First-principles data

Task: estimate the linear response in r²SCAN result for magnesium boride (MgB2) (I41/amd, No. 141).
Answer: dimensionless e-ph coupling constant 0.36
When MgB2 (P6/mmm) is measured, the electron–phonon coupling constant is 0.9 (by McMillan's formula, from measured Tc and average phonon energy, mu* = 0.1 assumed).

Q: What does r²SCAN+U give for Ag2CuO4 (P21)?
A: The density is 6.73 g cm⁻³ and the E_hull (compound itself excluded from the hull) is 18 meV/atom.

Q: What does GGA-PBEsol give for the (001) surface of Ca-Ti-Nb-In compound CaTi2NbIn2 (P4/mmm, No. 123)?
A: The surface energy is 1.05 J/m².

Task: estimate the r²SCAN+rVV10 result for thallium indium gallium telluride (Tl2InGaTe4) (P42/mcm, No. 132).
Answer: total magnetic moment per atom 0.00 μB/atom

Task: estimate the r²SCAN+rVV10 result for potassium sodium aluminum telluride (KNaAl2Te4) (P4/mcc, No. 124).
Answer: volume 30.1 A^3/atom

Q: What does r²SCAN give for LaPd2Cd3 (P6/mmm)?
A: The theoretical band gap is 0.00 eV.

Q: What does r²SCAN+rVV10 give for the Nb-Ga-Sn compound Nb5GaSn2 (I4/mcm, No. 140)?
A: The theoretical band gap is 0.00 eV.
Measurements on it find a band gap of 0 eV (a metal, no gap).

Task: estimate the r²SCAN+rVV10 result for the (120) surface of titanium ruthenium osmium phosphide (Ti6Ru5OsP6) (Amm2, No. 38).
Answer: surface energy 2.16 J/m²

Q: What does r²SCAN give for the (0001) surface of Sc3B4S (R-3m)?
A: The electron work function is 5.37 eV.

Q: What does r²SCAN give for niobium boride (NbB2) (I41/amd, No. 141)?
A: The total magnetic moment per atom is 0.00 μB/atom.

Task: estimate the r²SCAN+U result for Li2VO2F (P63/mmc).
Answer: density 3.95 g cm⁻³ and E_hull (compound itself excluded from the hull) 49 meV/atom

Task: estimate the r²SCAN, with independent particles result for the Sc-Ti-Au compound ScTiAu4 (P4/mmm, No. 123).
Answer: optical constant k of the film at 248 nm 2.75 and real part of the film's complex refractive index at 248 nm 2.38

Task: estimate the r²SCAN result for the Nb-Cu compound NbCu3 (Cmcm, No. 63).
Answer: total magnetic moment per atom 0.00 μB/atom

Task: estimate the r²SCAN result for the Y-Ga-Pb compound Y5Ga2Pb13 (P2/m, No. 10).
Answer: total magnetic moment per atom 0.00 μB/atom

Q: What does GGA-PBEsol give for the Li-Cu-Al compound Li2CuAl (F-43m, No. 216)?
A: The density is 3.24 g cm⁻³ and the total density of states (TDOS) at EF is 0.33 per eV per atom.

Q: What does r²SCAN give for hafnium beryllium carbide (HfBeC) (P63/mmc, No. 194)?
A: The total magnetic moment per atom is 0.00 μB/atom.

Task: estimate the r²SCAN result for Sc6Ni7Ga16 (Fm-3m).
Answer: total magnetic moment per atom 0.00 μB/atom

Q: What does r²SCAN give for Sc2GeS5 (P-1, No. 2)?
A: The theoretical band gap is 1.06 eV.

Q: What does r²SCAN+rVV10 give for the (01-11) surface of Pa-U-Mo-Re compound PaU3MoRe (P3m1, No. 156)?
A: The surface energy is 2.53 J/m².

Task: estimate the Boltzmann equation in PET-MAD, on a structure that the potential relaxed and DFT didn't result for zinc selenide (ZnSe) (F-43m, No. 216) (temperature: 300).
Answer: fractional contribution of the wave-like channel to κph at T = 300 K from the BTE using a machine-learning potential (MLP) 0.96 %, 4-phonon scattering normalised by total scattering for heat-transporting modes at 300 K (phonon Boltzmann equation, MLFF) 15.8 %, phonon mean-free-path at a normalised accumulated thermal conductivity of 0.5 at 300 K (Peierls–Boltzmann equation, ML interatomic potential) 140.1 nm, lattice thermal conductivity along the a axis at 300 K from the Boltzmann transport equation with a machine learning interatomic potential 21.61 W/(m·K), lattice contribution to the thermal conductivity along b at 300 K (Boltzmann transport, ML interatomic potential) 21.61 W/(m·K) and c-axis lattice thermal conductivity at 300 K from the Boltzmann transport equation with a machine-learned potential 21.61 W/(m·K)
Experiment gives it a thermal conductivity of 18 W/(m K) (300 K, CVD material) and a thermal conductivity of 0.19 W/(cm K) (298 K).

Q: What does r²SCAN+U give for BiMnSnO5 (Pbam)?
A: The density is 7.43 g cm⁻³ and the E_hull (compound itself excluded from the hull) is 43 meV/atom.

Q: What does r²SCAN give for Rb3K3BaHfNb6O21 (P1, No. 1) (remark: without LO-TO splitting)?
A: The highest phonon wavenumber at q = 0 (without LO–TO splitting) is 850 cm^-1.

Task: estimate the r²SCAN result for SnSb4As3 (R3m, No. 160).
Answer: density 6.23 g cm⁻³, E_hull (compound itself excluded from the hull) 32 meV/atom, energy of cohesion 2.74 eV/atom and total density of states (TDOS) at EF 0.26 per eV per atom

Task: estimate the r²SCAN result for the Y-Rh compound Y3Rh (Pnma, No. 62).
Answer: theoretical band gap 0.00 eV
Measurements on it find a band gap of 0 eV (a metal, no gap).

Task: estimate the r²SCAN+rVV10 result for the Pb-Bi compound PbBi3 (R-3m, No. 166).
Answer: compression modulus 39 GPa

Q: What does r²SCAN give for 4H-SiC?
A: The volume is 10.3 A^3/atom.
In experiments on SiC (R3m), the volume is 10.33 Å³/atom (diffraction).

Task: estimate the BEEF-vdW against the same mixture relaxed again result for the La-Ni-Bi compound LaNiBi (F-43m, No. 216) (compare: mixture).
Answer: BEEF-vdW decomposition energy ΔEd (compound minus competing-phase mixture) 10 meV/atom

Q: What does HSE give for BiGaSb2O8 (C2/c, No. 15)?
A: The theoretical smallest direct band-gap energy Eg,dir is 3.80 eV.

Task: estimate the r²SCAN result for HfTa2Sb (P42/mmc).
Answer: E_form -0.16 eV/atom

Q: What does a Pourbaix diagram (r²SCAN, with tabulated energies of ions and oxides) give for the Na-Li-Cu-Sn compound NaLi3Cu2Sn2 (P-4m2, No. 115) (pH: 7)?
A: The aqueous decomposition free energy ΔG_pbx at 1.23 V and pH 7 is 3.50 eV/atom, the fraction of non-O, non-H atoms dissolved or released as gas at pH 7 and 1.23 V is 50 % and the volume ratio of oxygen-containing solid products to the parent phase at pH 7 and 1.23 V is 0.9.

Q: What does r²SCAN+rVV10 give for BiHgSe (P-3m1)?
A: The E_form is -0.06 eV/atom.

Task: estimate the r²SCAN+rVV10 result for Ga2SbAs (I-42d).
Answer: lattice thermal conductivity κa at 300 K from r2SCAN BTE calculations 22.67 W/(m·K), BTE-calculated b-direction phonon thermal conductivity κph at 300 K in r2SCAN 22.67 W/(m·K), r2SCAN BTE lattice thermal conductivity along c at 300 K 19.90 W/(m·K), phonon MFP at 50% of cumulative κL at 300 K from the Boltzmann transport equation with r2SCAN 184.2 nm, Tr(κL)/3 of the isotopically pure material at 300 K (BTE, r2SCAN functional) 22.12 W/(m·K) and Γ_4ph/Γ_total of heat-carrying phonons at 300 K (r2SCAN, BTE) 10.0 %